Computed values

PET-OMat-S (machine-learned potential) gives Ga4Cu4La3 (I-43m) a bulk elastic modulus of 74 GPa.
HISS gives NiTa3W2 (Cm) (keeping the W2Mo3Ni lattice) a calculated band gap Eg of 0.00 eV.
HSEsol gives LaTaN2O (Fmmm) (started as C2/m) (remark: doubtful: it includes the strain energy of another functional's geometry) a total-energy difference E − E_Fmmm of 0.030 meV atom⁻¹.
DFT (PBEsol) predicts that TiHf2Si2 (C2/m) has a calculated band gap Eg of 0.00 eV.
DFT (PBEsol) predicts that AgCu3Ni6Ca2 (Imm2) (ε_[001] = -0.75%, uniaxial) has a DOS within ~0.4 eV of EF of 0.988 states/eV per atom, a strain energy Es of 0.385 meV atom⁻¹ and a uniaxial tensile stress (negative in compression) of -1.155 GPa.
HSE06 hybrid DFT predicts that Ga5P3As2 (C2) has a calculated smallest direct gap of 2.219 eV and a median photon energy hν for optical transitions of 5.126 eV. In experiments on GaP0.6As0.4 (alloy, F-43m), the smallest direct gap is 2.16 eV (polycrystal, 1e+17 carriers per cm³, 300 K, electroreflectance).
PET-OMat-S (machine-learned potential) gives bcc Fe a mean atomic volume of 11.4 Å³ per atom. Experimentally, it has a volume of 11.64 Å³/atom (10 K, diffraction).
HSE06 hybrid DFT predicts that Sc4InC2Pb (P-6m2) has a wavenumber of the lowest-lying optical phonon at the Brillouin zone centre (negative if imaginary) of 49.98 1/cm.